First-principles data

With TM, we obtain for intermetallic FeCo4Ga [C2/m] a density of states within about 0.2 eV of the Fermi level of 0.820 states/eV per atom, a spin polarisation near the Fermi level of -55.28 % and a largest spin moment on one atom of 2.686 μB.
Calculations on intermetallic CaIrGa6 [P4/mmm] with HSE06 yield a density of states within about 0.2 eV of the Fermi level of 0.271 states/eV per atom.
Calculations on intermetallic La4RhAg3 [Pmm2] with PET-MAD-S 1.6 (machine-learned potential) (remark: without LO-TO splitting) yield a highest zone-center phonon frequency of 132 cm-1.
With WC, we obtain for Rb2TeCl4Br2 [I4/mmm] a mean electron effective mass of 0.58 m_e.
Calculations on phosphorus (P) [R-3m] with LDA yield a volume of 21.5 Å³/atom. Experimentally, P (Cmce) has a volume of 19.03 Å³/atom (293 K, diffraction).
Calculations on Zn2V3MnO8 (zinc vanadium manganese oxide) [R-3m] (+0.75% (0001) biaxial strain) with PBEsol yield a net magnetic moment of 0.70 μB/atom.
Calculations on spinel CdIn2O4 [Fd-3m] with SevenNet-l3i5 (machine-learned potential) yield a volume of 14.5 Å³/atom. Measurements on it find a volume of 13.75 Å³/atom (diffraction).
With r2SCAN, we obtain for Ag2Nb2SeS5 [Cm] (at 3 GPa) a density of 5.637 g/cm³, a mean distance to the nearest neighbour of 2.433 Å and a mean distance from the Nb site to its 6 nearest neighbours of 2.499 Å.